compound & symmetry & case & experimental value & method & remark & result \\
\hline
Cs$_2$Na$_2$HgSb$_2$ & No. 166 & - & - & BLYP+D3(BJ) & - & elastic constant C11 18.59 GPa; elastic constant C12 6.90 GPa; elastic constant C13 8.46 GPa; elastic constant C33 27.73 GPa; elastic constant C44 -6.31 GPa \\
LaRhH$_6$ & No. 166 & - & - & HSE06 & - & lowest optical phonon at the zone centre (negative if imaginary) 79.42 cm⁻¹ \\
Mn2RhGe & P4/mmm & - & - & HSE03 & - & lowest optical phonon at the zone centre (negative if imaginary) 120.2 cm⁻¹ \\
SrGaInS$_4$ & No. 125 & - & - & HSE06 & without LO-TO splitting & highest zone-center phonon 380 cm⁻¹ \\
In$_2$GaAsSb$_2$ & No. 8 & - & - & HSE06 & - & density of states within about 0.2 eV of the Fermi level 0.334 states/eV per atom \\
cassiterite (SnO$_2$) & - & +1% biaxial strain in the (100) plane & unstrained SnO2 (P42/mnm): volume = 11.91 Å³/atom (diffraction) & PBEsol & - & volume 12.3 Å³ per atom \\
FeCd2 & Cmcm & on the lattice of FeZn2 & - & HSE06 & - & density of states within about 0.2 eV of the Fermi level 0.266 states/eV per atom; spin polarisation near the Fermi level -16.48 %; largest spin moment on one atom 2.889 μB \\
Ti$_3$N$_2$ & No. 166 & on the lattice of Hf3N2 & - & LDA & - & density of states within about 0.2 eV of the Fermi level 0.645 states/eV per atom \\
BaLaNO & No. 160 & +1% biaxial strain in the (10-10) plane & - & MACE-MPA-0 (machine-learned potential) & - & volume 20.3 Å³ per atom \\
white tin (Sn) & - & - & - & LDA & - & lowest optical phonon at the zone centre (negative if imaginary) 45.66 cm⁻¹ \\
YAu & No. 194 & - & - & HSE06 & - & formation energy -0.74 eV per atom \\
ScIr2In & P4/mmm & - & - & PET-OMat-S (machine-learned potential) & - & volume 16.9 Å³ per atom \\
La$_2$LuNi$_2$ & No. 65 & - & - & r2SCAN & - & lowest optical phonon at the zone centre (negative if imaginary) 68.47 cm⁻¹; electron-phonon coupling constant λ 0.580; electrons' mean free path at 300 K 3.057 nm \\
SrPt$_5$ & No. 191 & +2.4% biaxial strain in the (10-10) plane & - & HSE06 & - & lowest optical phonon at the zone centre (negative if imaginary) 55.10 cm⁻¹ \\
WAgPtNi & I-4m2 & - & - & PET-OMat-S (machine-learned potential) & - & shear modulus (Hill average) 49.15 GPa; Young's modulus (Hill average) 137.1 GPa; elastic constant C11 241.1 GPa; elastic constant C12 208.4 GPa; elastic constant C13 193.0 GPa; elastic constant C33 277.4 GPa \\
CsLaIn$_2$I$_6$ & No. 146 & +0.8% biaxial strain in the (0001) plane & - & PBEsol & - & volume 48.5 Å³ per atom \\
Nb$_9$Fe$_2$Ru & No. 12 & +2% biaxial strain in the (001) plane, other dimensions held & - & optB88-vdW & - & density of states within about 0.4 eV of the Fermi level 0.886 states/eV per atom \\
Ta$_5$Co & No. 65 & - & - & PBEsol & without LO-TO splitting & highest zone-center phonon 193 cm⁻¹ \\
SO$_2$ & No. 41 & at 3 GPa & - & HSE06+BSE & - & binding energy of the lowest direct exciton 2.987 eV; energy of the lowest bright exciton 1.901 eV \\
Na$_2$GeMoN$_4$ & No. 82 & +1.6% uniaxial strain along [001] & - & r²SCAN+D3(BJ)-ATM & - & static dielectric constant 12.1 \\
Cs2Rb2TlBr5 & C2 & - & - & PBEsol & - & shear modulus (Hill average) 6.08 GPa; Young's modulus (Hill average) 15.84 GPa; highest zone-centre vibration of the computed cell 95.55 cm⁻¹; energy of mixing from Cs4TlBr5 and Rb4TlBr5 in the I4 structure 4.372 meV/atom; Poisson's ratio (Hill average) 0.302; longitudinal speed of sound in a polycrystal 2.275 km/s \\
Sn3Si5 & I-42m & - & - & SevenNet-0 (machine-learned potential) & - & shear modulus (Hill average) 21.92 GPa; Young's modulus (Hill average) 58.64 GPa; elastic constant C11 84.08 GPa; elastic constant C12 48.73 GPa; elastic constant C13 48.76 GPa; elastic constant C33 80.91 GPa \\
NbAsP & No. 12 & - & - & AM05 & - & volume 16.8 Å³ per atom \\
TiVCSi & No. 164 & - & - & HISS & - & computed band gap 0.00 eV \\
HfCoGe$_2$ & No. 129 & +4.5% biaxial strain in the (110) plane, other dimensions held & - & PBEsol & without LO-TO splitting & highest zone-center phonon 286 cm⁻¹ \\
SrNiSi2 & R-3m & - & - & HSE06 & - & volume 19.0 Å³ per atom \\
Zn$_2$NH & No. 166 & - & - & PET-OMAD-S (machine-learned potential) & without LO-TO splitting & highest zone-center phonon 975 cm⁻¹ \\
Ga2AlNP2 & I-4m2 & -3% uniaxial strain along [001] & - & revPBE0 & - & computed band gap 2.50 eV \\
V$_4$SnTe$_8$ & No. 216 & - & - & PBEsol+SOC & - & magnetic moment 0.32 μB per atom \\
RbYTe$_2$ & No. 160 & - & - & PBEsol & - & lowest optical phonon at the zone centre (negative if imaginary) 63.58 cm⁻¹; mean electronic relative permittivity 6.775; long-wavelength refractive index (mean over directions) 2.603 \\
Cu4Ni2Sn3Sb3 & R32 & +3% biaxial strain in the (11-20) plane & - & r2SCAN & doubtful & energy relative to the unstrained cell 13.95 meV/atom \\
Mo2Si & I4/mcm & - & - & HSE06 & - & volume 14.2 Å³ per atom \\